Computed values

Calculations on HfZrO$_4$ (#166) with PBEsol yield an average volume per atom of 10.7 A^3/atom. With PBEsol, we obtain for CGeSi$_4$ (#44) (-3% uniaxial strain along [100]) an average DOS within approximately ±0.2 eV of the Fermi level of 0.152 states/eV per atom, a strain energy per atom of 7.132 meV per atom and a uniaxial normal stress (compression negative) of -3.926 GPa. Calculations on γ-GeTe (#62) (+2% biaxial strain in the (001) plane) with r2SCAN+rVV10 yield an average volume per atom of 27.8 A^3/atom. Experiment gives unstrained GeTe (Fm-3m) a volume of 27.16 Å³/atom (diffraction). With PBEsol, we obtain for NiAgCu$_4$ (#166) a theoretical density of 8.041 g/cm3, an average nearest-neighbor distance of 2.354 Å, a unit-cell edge length a of 3.710 Å, a lattice constant c of 21.87 Å and a mean Ni-site bond distance (CN = 8) of 2.332 Å. Calculations on Al2CS (R3m) with PET-OMAD-S (machine-learned potential) yield an average volume per atom of 15.3 A^3/atom. With revTPSS, we obtain for a 2D sheet of WMoSe$_4$ a calculated bandgap energy of 1.57 eV. With PBE, we obtain for K$_2$SeBr$_6$ (#225) (+1% uniaxial strain along [111]) (remark: doubtful) an electron effective mass of 0.39 m_e. With PBE, we obtain for CaHfAu$_8$Sb$_4$ (#12) a calculated bandgap energy of 0.00 eV. With PBE, we obtain for a 2D sheet of WMoS$_4$ (-0.5% biaxial strain in its plane) a hole effective mass (harmonic mean over directions) of 0.493 m_e, a strain energy per atom of 0.914 meV per atom and an average in-plane stress (tensile positive) of -0.865 N/m. Calculations on HgPNI$_2$ (#38) with rev-vdW-DF2 yield a calculated direct gap E$_g$,dir of 1.180 eV. Calculations on BiIn$_3$O$_6$ (#146) with PBEsol yield an electron effective mass of 0.78 m_e. Calculations on PbHgS$_2$ (#166) with MACE-MPA-0 (machine-learned potential) yield an average volume per atom of 23.9 A^3/atom. Calculations on HfTaN$_2$ (#187) with WC yield an average DOS within approximately ±0.2 eV of the Fermi level of 0.451 states/eV per atom and an average Fermi velocity of 3.654 10⁵ m/s. With PBEsol, we obtain for Ni3O4 (Fd-3m) a unit-cell edge length a of 8.012 Å, a theoretical density of 6.200 g/cm3, an average nearest-neighbor distance of 1.891 Å, a smallest first-neighbour distance of oxygen of 1.877 Å and a longest O–neighbour distance in the first coordination sphere of 1.924 Å. With LDA, we obtain for Ir3Ag (Cmmm) an average DOS within approximately ±0.2 eV of the Fermi level of 1.548 states/eV per atom and an average Fermi velocity of 3.211 10⁵ m/s. With SevenNet-l3i5 (machine-learned potential), we obtain for V2N (I41/amd) a polycrystalline shear modulus in the Voigt-Reuss-Hill approximation of 105.1 GPa, a Young's modulus (Voigt–Reuss–Hill average) of 278.8 GPa, an elastic stiffness coefficient c$_{11}$ of 541.9 GPa, an elastic stiffness coefficient c$_{12}$ of 189.9 GPa, an elastic stiffness coefficient c$_{13}$ of 187.2 GPa and an elastic stiffness coefficient c$_{33}$ of 301.6 GPa.